C5H7ON3S·3H2O (P-1): theory against experiment

### Volume
| source | value | notes |
|---|---|---|
| r²SCAN+rVV10 | 8.8 Å³/atom | calculated |
| lab | 9.61 Å³/atom | 293 K, diffraction |